Calculated properties

crystal & symmetry & case & experimental value & functional & remark & maximum zone-center phonon frequency (no LO-TO splitting) [1/cm] \\
\hline
Hg$_5$CdS$_3$Se$_3$ & P3m1 & - & - & PET-OMat-S (machine-learned potential) & without LO-TO splitting & 262 \\
USi$_3$ (uranium trisilicide) & Pm$\bar{3}$m & - & - & PET-OMat-S (machine-learned potential) & without LO-TO splitting & 334 \\
phenanthrene (C$_{14}$H$_{10}$) & - & P = 3 GPa & C14H10 (P21) at ambient pressure: highest zone-centre phonon 3088 cm⁻¹ (295 K, Raman scattering) & r2SCAN+D3(BJ) & without LO-TO splitting & 3251 \\
PuS (plutonium monosulfide) & Pm$\bar{3}$m & - & - & PBEsol & without LO-TO splitting & 176 \\